{"compound": "AlHfZrNbO8", "space_group": "I-4, tetragonal", "method": "PBEsol", "theoretical bandgap energy [eV]": 2.96}
{"compound": "Al3GaTe2Se2", "system": "sheet", "method": "PBE0@PBE", "theoretical bandgap energy [eV]": 2.91}
{"compound": "Bi3SbTe6", "space_group": "Cm", "system": "sheet, 2 layers", "method": "HSE06", "theoretical bandgap energy [eV]": 0.80}
{"compound": "NbVN2", "space_group": "P-6m2", "method": "PW91", "theoretical bandgap energy [eV]": 0.00}
{"compound": "rh-indium oxide", "system": "(0001) slab, 7.4 Å film", "method": "HSE06@PBE", "theoretical bandgap energy [eV]": 2.96, "experimental value": "bulk In2O3 (corundum (α), R-3c): optical gap = 3.7 eV"}
{"compound": "VNbS4", "space_group": "Cmmm, orthorhombic", "system": "(010) slab, 12.4 Å film", "method": "vdW-DF-cx", "theoretical bandgap energy [eV]": 0.00}
{"compound": "Al2GaAs3", "space_group": "Imm2", "system": "(010) surface, 12.2 Å film", "method": "HSE06@PBE", "theoretical bandgap energy [eV]": 1.68}
{"compound": "CaBe2As2", "space_group": "P-3m1, trigonal", "method": "HSE06", "theoretical bandgap energy [eV]": 1.24}
{"compound": "brucite-type H2MnO2", "method": "HSE06", "remark": "not the ground state", "theoretical bandgap energy [eV]": 2.78}
{"compound": "rocksalt barium selenide", "method": "HSE06", "theoretical bandgap energy [eV]": 2.79, "experimental value": "band gap = 3.42 eV (NaCl structure, 2 K, indirect, X-Gamma)"}
{"compound": "alpha-quartz SiO2", "space_group": "P3221", "system": "(0001) surface, 12.7 Å film", "method": "PBE+D3(BJ)", "theoretical bandgap energy [eV]": 3.82, "experimental value": "bulk SiO2 (quartz, P3121): band gap = 9.0 eV (approximate)"}
{"compound": "ordered Sc0.5Al0.5N", "space_group": "R3m, rhombohedral", "system": "(11-20) slab, 9.8 Å film", "method": "HSE06", "theoretical bandgap energy [eV]": 2.96}
{"compound": "PdTe2 (palladium ditelluride)", "space_group": "Pa-3, cubic", "system": "(001) slab, 13.1 Å film", "method": "PBE", "theoretical bandgap energy [eV]": 0.00, "experimental value": "bulk PdTe2 (P-3m1): band gap = 0 eV (a metal, no gap)"}
{"compound": "Sc2CN", "space_group": "P4/mmm", "system": "(110) surface, 9.2 Å film", "method": "r2SCAN", "theoretical bandgap energy [eV]": 0.00}
{"compound": "Hf4Se3S5", "system": "sheet", "method": "HSEsol", "theoretical bandgap energy [eV]": 1.35}
{"compound": "YAgTe2", "space_group": "P-421m", "system": "(100) surface, 17.3 Å film", "method": "PBE", "theoretical bandgap energy [eV]": 0.67}
{"compound": "GaAlB2N4", "space_group": "Cm", "method": "SCAN", "theoretical bandgap energy [eV]": 4.47}
{"compound": "Pd3P2S8 (palladium thiophosphate)", "space_group": "P-3m1, trigonal", "method": "LDA", "theoretical bandgap energy [eV]": 1.32, "experimental value": "optical gap = 2.0 eV (roughly, at 300 K, from a Tauc plot of transmittance, on an exfoliated single crystal)"}
{"compound": "trigonal Te", "space_group": "P3121", "method": "HSE06", "theoretical bandgap energy [eV]": 0.61, "experimental value": "band gap = 0.33 eV (0 K)"}
{"compound": "HfNF", "space_group": "F-43m, cubic", "system": "(110) slab, 16.3 Å film", "method": "HSE06@PBE", "theoretical bandgap energy [eV]": 4.35}
{"compound": "ordered PbS0.8Se0.2", "space_group": "R-3m, rhombohedral", "system": "(11-20) slab, 8.4 Å film", "method": "PBE", "theoretical bandgap energy [eV]": 1.26}
{"compound": "NaLaSn2O6", "space_group": "Amm2", "method": "r2SCAN", "theoretical bandgap energy [eV]": 1.94}
{"compound": "wurtzite aluminum phosphide", "space_group": "P63mc, hexagonal", "system": "(10-10) slab, 10.0 Å film", "method": "HSE06", "theoretical bandgap energy [eV]": 2.59, "experimental value": "bulk AlP (F-43m): band gap = 2.45 eV (300 K, indirect absorption edge)"}
{"compound": "ordered Hf0.5Ti0.5N", "space_group": "P-3m1, trigonal", "system": "(10-10) slab, 10.7 Å film", "method": "WC", "theoretical bandgap energy [eV]": 0.00}
{"compound": "Bi5SbTe9", "space_group": "Cm", "system": "sheet, 2 layers", "method": "PBE+D3(BJ)", "theoretical bandgap energy [eV]": 0.52}
{"compound": "LaGaAl", "system": "(100) thin film, about 13 Å thick (on the ordered crystal's own axes), with Sn for the outermost Al", "method": "PBE", "theoretical bandgap energy [eV]": 0.00}
{"compound": "InAlS3", "space_group": "R-3", "system": "(10-10) surface, 5.5 Å film", "method": "HSE06@PBE", "theoretical bandgap energy [eV]": 2.77}
{"compound": "ordered Mg0.5Cd0.5S", "space_group": "P4/mmm, tetragonal", "method": "HSE03", "theoretical bandgap energy [eV]": 1.02}
{"compound": "PdSb2 (palladium diantimonide)", "space_group": "Pa-3, cubic", "system": "(001) slab, 6.5 Å film", "method": "AM05", "theoretical bandgap energy [eV]": 0.00, "experimental value": "bulk PdSb2 (Pa-3): band gap = 0 eV (a metal, no gap)"}
{"compound": "ReSTe", "space_group": "F-43m", "system": "(110) surface, 8.8 Å film", "method": "HSE06", "remark": "doubtful: the k-mesh, or the interpolation on it, may be too coarse", "theoretical bandgap energy [eV]": 0.00}
{"compound": "monoclinic Li2ZrO3", "space_group": "C2/c", "system": "(010) surface, 4.5 Å film", "method": "HSE06@PBE", "theoretical bandgap energy [eV]": 3.64, "experimental value": "bulk Li2ZrO3 (C2/c): smallest direct gap = 5.5 eV (powder, UV-vis diffuse reflectance)"}
{"compound": "Al2GaP3", "space_group": "Cmc21, orthorhombic", "method": "HSE06@PBE", "theoretical bandgap energy [eV]": 2.43}